{"compound": "B1 ZrC", "method": "r2SCAN+D4", "calculated bandgap [eV]": 0.00}
{"compound": "cubic ZrBaO3", "space_group": "Pm-3m, no. 221", "method": "HSE06", "remark": "the highest polar mode's", "zone-center transverse-optic mode frequency ωTO [cm-1]": 496}
{"compound": "Pb2RbBr5", "space_group": "I4/mcm, no. 140", "method": "r2SCAN+D4", "unit cell dimension a [Å]": 8.442, "c lattice constant [Å]": 14.715, "lab value": "a = 8.43, c = 14.5 Å (K3_4)"}
{"compound": "rocksalt NaF", "space_group": "Fm-3m, no. 225", "method": "PBE0", "modulus of elasticity in shear (isotropic) [GPa]": 32.6, "polycrystalline elastic modulus E [GPa]": 80.2, "Poisson coefficient ν in the isotropic approximation": 0.230, "C11 [GPa]": 102, "C12 [GPa]": 23.4, "C13 [GPa]": 23.4, "lab value": "shear modulus = 31.16 GPa (NaCl structure, polycrystal, 298 K, Voigt-Reuss-Hill average of single-crystal constants, from single-crystal elastic constants), Young's modulus = 79.01 GPa (single crystal), Poisson's ratio = 0.24 (single crystal, 300 K, isotropic average of handbook single-crystal elastic constants), C11 = 97 GPa (295 K), C12 = 24.3 GPa (300 K)"}